Simulation summary

A (11-20)-oriented surface of Cd3SSeTe (P3m1) (4.3 Å film) was studied in revPBE, where its ionization potential equals 5.58 eV.

Within GGA-PBE, a (10-10)-oriented slab of GeTe (about 7 Å thick) is found to have an ionization potential of 4.37 eV.

A sheet of Ga2TeSe (R3m) (1 layer) was studied in DFT-LDA (remark: doubtful), where its ionization potential equals 5.25 eV.

Within DFT-LDA, a (010)-oriented surface of ordered Mg0.8Zn0.2O (Immm) (8.4 Å film) is found to have an ionization potential of 5.23 eV.

Within HSE06@PBE, the (110) surface of SnSiO4 (C2221) (10.2 Å film) is found to have an ionization potential of 9.71 eV.

A (100)-oriented surface of V2YLaO8 (I-4m2) (10.9 Å film) was studied in GGA-PBEsol, where its ionization potential equals 7.11 eV.

Within GGA-PBE, a (110)-oriented surface of ordered PbSe0.5S0.5 (P4/mmm) (6.1 Å film) is found to have an ionization potential of 4.45 eV.

Within PBE+D3(BJ), a 2D sheet of 1T-SnS2 (5 layers) is found to have an ionization potential of 6.58 eV. In the lab, SnS2 (P-3m1) shows an ionisation energy of 6.54 eV.

Within HSE06+D3(BJ), a (110)-oriented surface of Li2ClF (P4/mmm) (21.2 Å film) is found to have an ionization potential of 8.56 eV.

A (10-11)-oriented surface of corundum-type In2O3 (4.6 Å film) was studied in GGA-PBE, where its ionization potential equals 5.86 eV. Experimentally, In2O3 (Ia-3) has an ionisation energy of 8.15 eV.

Within PBE+D3(BJ), a sheet of GaS (R3m) (4 layers) (remark: doubtful) is found to have an ionization potential of 5.65 eV. As measured, GaS (P63/mmc) has an ionisation energy of 6.5 eV (ultraviolet photoemission in ultrahigh vacuum).

Within r²SCAN, a (100)-oriented surface of WTiO5 (Pmn2_1) (5.7 Å film) is found to have an ionization potential of 7.25 eV.